In experiments on unstrained PbTiO3 (P4mm), the volume is 12.66 Å³/atom (90 K, diffraction). At the PBE level, tetragonal PbTiO3 (space group P4mm) (-1.5% uniaxial strain along [100]) shows a volume of 14.1 Å³ per atom.
At the PBEsol level, SrPbTi2O6 (space group I-42m) shows a volume of 11.9 Å³ per atom.